Calculated properties

ZrCo2Sb2 (P-3m1, no. 164), at 1.5 gigapascals by PET-OMAD-S (machine-learned potential) → volume 18 Å³ per atom
LaSmRh4Si4 (Cmmm, no. 65) by GGA-PBEsol → volume 17 Å³ per atom
Cd4La3LuPd8 (R-3m, no. 166) by MS-B86bl → computed band gap 0.0 eV
Fe3AlInSi3 (P-1, no. 2), -2% (001) biaxial strain by GW (G₀W₀@HSE06) (remark: doubtful) → computed smallest direct gap 1.196 eV
Ti8Pt (I4/mmm, no. 139) by SevenNet-0 (machine-learned potential) (remark: doubtful: it relaxed to a cell whose proportions differ from the given one's by over 8%) → volume 17 Å³ per atom
C2MgN2Se2 (P21/c, no. 14) by HSE06+D3 → shortest distance from C to its first shell of neighbours 1.164 Å, longest distance from C to its first shell of neighbours 1.164 Å
In3Ga4BSb8 (P3m1), -2.4% uniaxial strain along [11-20] by PET-MAD-S 1.6 (machine-learned potential) → energy relative to the unstrained cell 3.730 meV/atom, uniaxial stress, positive in tension -1.669 GPa
Hf3ZrO8 (P-4m2, no. 115), -3% (001) biaxial strain by GW (G₀W₀@PBE) → computed band gap 6.1 eV
Ca3Hf2S7 (I4/mmm, no. 139) by r²SCAN → computed band gap 0.6 eV
SrTiH4 (R-3m, no. 166), at 8 gigapascals by HSE → computed band gap 0.0 eV
Mg3ZnO4 (Pmmm, no. 47), (100) biaxial strain, ε_∥ = +2%, ε_⊥ = 0 by DFT-LDA → computed smallest direct gap 3.354 eV
K2PtF6 (P-3m1) by WC → computed smallest direct gap 2.580 eV
HfCr3Al2C2 (P3m1, no. 156) by HSE → bulk modulus 192 GPa
Nb6CuP2 (P-62m, no. 189) by r²SCAN (remark: without LO-TO splitting) → top optical phonon 359 cm⁻¹
Pd6Ni2AuSn3 (C2/m, no. 12) by MACE-MPA-0 (machine-learned potential) (remark: without LO-TO splitting) → top optical phonon 195 cm⁻¹
CrNbCN (C2/m, no. 12) by GGA-PBEsol → volume 10 Å³ per atom
AuNbN2 (R-3m, no. 166) by HSE (remark: doubtful) → energy of formation -0.4 eV per atom
VMo4S4Se6 (P3m1, no. 156) by rev-vdW-DF2 → energy of formation -0.6 eV per atom
Pt2Ni (Cmcm, no. 63) by r²SCAN → net moment 0.5 μB per atom
K2Te5 (C2/m, no. 12) by r²SCAN → energy of formation -0.6 eV per atom
CoPd5 (R32, no. 155), at 6 gigapascals by DFT-LDA → net moment 0.6 μB per atom
1T-PtSe2 (P-3m1, no. 164), +1.5% (0001) biaxial strain by rev-vdW-DF2 → volume 21 Å³ per atom [lab value: unstrained PtSe2 (P-3m1): volume = 20.18 Å³/atom (diffraction)]
InGa2Al2P5 (C222, no. 21) by GGA-PBEsol (remark: doubtful: it relaxed to a cell whose proportions differ from the given one's by over 8%) → computed band gap 1.4 eV
Ir3Co (I4/mmm, no. 139), +2% strain applied along the [001] axis by DFT-LDA → density of states within about 0.2 eV of the Fermi level 1.230 states/eV per atom, mean Fermi velocity 4.272 10⁵ m/s, largest spin moment on one atom 0.000 μB, spin polarisation near the Fermi level -1.15 %
Pt5NiAu4 (P4/mmm, no. 123) by DFT-LDA → net moment 0.1 μB per atom
KVHFI2 (Pmmm, no. 47) by optB88-vdW (remark: doubtful: it includes the strain energy of another functional's geometry) → energy of formation -1.4 eV per atom
IrPt5 (C2/m, no. 12), at 16 gigapascals by r²SCAN → volume 14 Å³ per atom
Cu2CdSnTe4 (Pmm2, no. 25) by GGA-PBEsol → density of states within about 0.2 eV of the Fermi level 0.115 states/eV per atom
β-Y2NCl3, +2.4% strain applied along the [010] axis by GGA-PBEsol → mean electron mass 1.40 electron masses
Mg2Zn3S5 (I-4m2, no. 119), lattice fixed to that of Mg2Cd3S5 by PBEsol+D3(BJ) → mean electron mass 0.18 electron masses
half-Heusler TiPtGe (F-43m, no. 216) by MS2 → mean electron mass 0.58 electron masses
CH4N2Se (P21/c, no. 14), lattice fixed to that of CH4N2S by SCAN0 → computed band gap 5.8 eV